Computed values

PbFePO5 (C2/m, No. 12) by PBE+U => volume 13.1 Å³ per atom
NiCu (I41/amd), +2.25% biaxial strain in the (001) plane by EAM (force field) => volume 11.7 Å³ per atom
SmSI-type hafnium chloronitride, (0001)-plane biaxial strain: +0.5% by optB88-vdW => volume 17.0 Å³ per atom
fcc cadmium metal by PET-OMat-S (machine-learned potential) => volume 22.7 Å³ per atom; vs experimental value: Cd (P63/mmc): volume 21.59 Å³/atom (diffraction)
Y2InGaO6 (P-6m2, No. 187), +2% uniaxial strain parallel to [1-100] by DFT (PBEsol) => volume 13.3 Å³ per atom
dhcp aluminium by r2SCAN meta-GGA => volume 16.0 Å³ per atom; vs experimental value: Al (Fm-3m): volume 16.41 Å³/atom (diffraction)
PbSn2SSe2 (P-3m1, No. 164) by DFT (PBEsol) => volume 25.9 Å³ per atom
BaMnSb2 (I4/mmm, No. 139), -1.5% uniaxial strain parallel to [001] by MACE-MPA-0 (machine-learned potential) => volume 30.6 Å³ per atom; vs experimental value: unstrained BaMnSb2 (I4/mmm): volume 31.22 Å³/atom (diffraction)
lanthanum aluminum oxide (P3m1, No. 156) by DFT (PBE) => volume 13.8 Å³ per atom; vs experimental value: LaAlO3 (Pm-3m): volume 11.11 Å³/atom (diffraction)
CePdGa6 (P4/mmm, No. 123) by DFT (PBEsol) => volume 18.3 Å³ per atom
willemite-II trisilicon tetranitride by PET-OMAD-S+D3(BJ) (machine-learned potential) => volume 9.5 Å³ per atom; vs experimental value: Si3N4 (P63/m): volume 10.40 Å³/atom (295 K, diffraction)
Co6ZrNiGe5 (P-6m2) by PET-OMat-S (machine-learned potential) => volume 13.0 Å³ per atom
Cu4GaTaO8 (I-4m2) by r2SCAN meta-GGA => volume 11.4 Å³ per atom
Co2MnMoO8 (C2/m, No. 12) by PBE+U => volume 12.3 Å³ per atom
LiPd2Sn (Fm-3m) by r²SCAN+rVV10 => volume 15.4 Å³ per atom; vs experimental value: volume 15.36 Å³/atom (diffraction)
Nb3Zn (Pmm2) by vdW-DF-cx => volume 16.9 Å³ per atom